DFT results

With LDA (VWN), we obtain for fluorite-type TbH<sub>2</sub> (-2.25% isotropic strain within the (111) plane) (remark: not the ground state) an average electron speed at the Fermi level of 0.484 10⁵ m/s, a spin polarization P close to the Fermi level of -93.80 % and a largest local spin magnetic moment μ<sub>spin</sub> of 5.887 Bohr magnetons. When unstrained TbH2 (Fm-3m) is measured, the ordered moment is 7.9 μB (for Tb, 4 K, powder neutron diffraction). With PW91+SOC, we obtain for CuSiSb<sub>2</sub> (P4/mmm, no. 123) (at p = 4 GPa) (remark: doubtful) an average electron speed at the Fermi level of 9.623 10⁵ m/s. Calculations on RhMn (Pm-3m, no. 221) with r²SCAN+rVV10 (remark: doubtful) yield an average electron speed at the Fermi level of 4.050 10⁵ m/s. With r²SCAN, we obtain for CrMo<sub>2</sub> (P-3m1, no. 164) (remark: doubtful) an average electron speed at the Fermi level of 5.189 10⁵ m/s. With rVV10, we obtain for CuSnO2 (P4mm) an average electron speed at the Fermi level of 3.729 10⁵ m/s. Calculations on ordered AlSb<sub>0.5</sub>P<sub>0.5</sub> (P-6m2, no. 187) with PBE+D3(BJ) yield an average electron speed at the Fermi level of 5.683 10⁵ m/s. With PBE, we obtain for alpha-Zr (P63/mmc) (remark: doubtful) an average electron speed at the Fermi level of 3.047 10⁵ m/s. Calculations on HfSiGe<sub>2</sub> (R3m, no. 160) with PBEsol+SOC yield an average electron speed at the Fermi level of 2.105 10⁵ m/s. With rSCAN, we obtain for SnInCu (I4mm, no. 107) (remark: doubtful) an average electron speed at the Fermi level of 11.03 10⁵ m/s. With r²SCAN, we obtain for PtCoSi<sub>2</sub> (P4mm, no. 99) an average electron speed at the Fermi level of 3.894 10⁵ m/s. Calculations on TaGe (P6<sub>3</sub>/mmc, no. 194) with PBE yield an average electron speed at the Fermi level of 5.105 10⁵ m/s. With PBE, we obtain for Li<sub>3</sub>Pd (Pm-3m, no. 221) (remark: doubtful) an average electron speed at the Fermi level of 7.667 10⁵ m/s. With PBEsol, we obtain for ordered Si<sub>0.5</sub>Ge<sub>0.5</sub> (P6<sub>3</sub>/mmc, no. 194) an average electron speed at the Fermi level of 11.67 10⁵ m/s and an E − E(P-6m2) of 255.4 meV/atom. With r²SCAN, we obtain for ordered TiSi<sub>0.5</sub>Ge<sub>0.5</sub> (P-6m2, no. 187) (-0.8% isotropic strain within the (0001) plane) an average electron speed at the Fermi level of 3.952 10⁵ m/s, a strain energy E<sub>s</sub> of 1.021 meV/atom and a mean in-plane normal stress in the tension-positive convention of -1.121 GPa. Calculations on Al<sub>3</sub>Ni (R-3m, no. 166) (+0.75% isotropic strain within the (0001) plane) with rSCAN (remark: doubtful) yield an average electron speed at the Fermi level of 6.953 10⁵ m/s. With LDA, we obtain for Heusler Co<sub>2</sub>MnSb an average electron speed at the Fermi level of 2.661 10⁵ m/s and a largest local spin magnetic moment μ<sub>spin</sub> of 3.314 Bohr magnetons. Calculations on NaPb (P4/mmm) with r²SCAN (remark: doubtful) yield an average electron speed at the Fermi level of 11.09 10⁵ m/s. Calculations on Sn<sub>2</sub>CGe (R3m, no. 160) with PBE (remark: doubtful) yield an average electron speed at the Fermi level of 6.569 10⁵ m/s. With LDA, we obtain for Ga<sub>3</sub>Y (Pm-3m, no. 221) (at the lattice parameters of ScGa<sub>3</sub>) (remark: doubtful) an average electron speed at the Fermi level of 7.029 10⁵ m/s. With LDA, we obtain for Li2InMg (Fm-3m) (at 2 GPa) (remark: doubtful) an average electron speed at the Fermi level of 10.20 10⁵ m/s. Calculations on CsCl-type AlCo with PBE (remark: doubtful) yield an average electron speed at the Fermi level of 3.175 10⁵ m/s. With PBEsol, we obtain for SnGaAs<sub>2</sub> (R-3m, no. 166) (at p = 7.5 GPa) (remark: doubtful) an average electron speed at the Fermi level of 9.973 10⁵ m/s. With SCAN, we obtain for SnCdTe<sub>2</sub> (P4mm, no. 99) (remark: doubtful) an average electron speed at the Fermi level of 4.560 10⁵ m/s. With LDA, we obtain for VC<sub>2</sub> (P6/mmm, no. 191) (at the lattice parameters of VB<sub>2</sub>) (remark: doubtful) an average electron speed at the Fermi level of 5.245 10⁵ m/s. With revPBE+D3(BJ), we obtain for Ga<sub>2</sub>NSb (P3m1, no. 156) (remark: doubtful) an average electron speed at the Fermi level of 5.280 10⁵ m/s. With r²SCAN, we obtain for CuNi (P-6m2, no. 187) an average electron speed at the Fermi level of 3.919 10⁵ m/s. With PBEsol, we obtain for L11 PtCu (at the lattice parameters of NiPt) an average electron speed at the Fermi level of 7.674 10⁵ m/s, an intraband plasma frequency ω<sub>p</sub> (isotropic average) of 7.165 eV, an ab-plane unscreened plasma frequency of 8.021 eV, a Drude ħω_p (c-axis component) of 5.034 eV, a ρ × λ (directional average) of 8.109 10⁻¹⁶ Ω m² and a basal-plane resistivity scaling figure of merit (ρ<sub>0λ</sub>) of 6.626 10⁻¹⁶ Ω m². With PBEsol, we obtain for B2 TiRh (Pm-3m) (remark: doubtful) an average electron speed at the Fermi level of 3.215 10⁵ m/s. With PBE, we obtain for rock salt HfN (remark: doubtful) an average electron speed at the Fermi level of 10.70 10⁵ m/s. Calculations on MoGePt (I4mm, no. 107) with PBEsol yield an average electron speed at the Fermi level of 4.488 10⁵ m/s. Calculations on Al<sub>2</sub>Sn (I4/mmm, no. 139) (at the lattice parameters of GaAl<sub>2</sub>) with LAK (remark: doubtful) yield an average electron speed at the Fermi level of 13.65 10⁵ m/s. Calculations on AlIn (P-6m2) with PBE (remark: doubtful) yield an average electron speed at the Fermi level of 15.21 10⁵ m/s.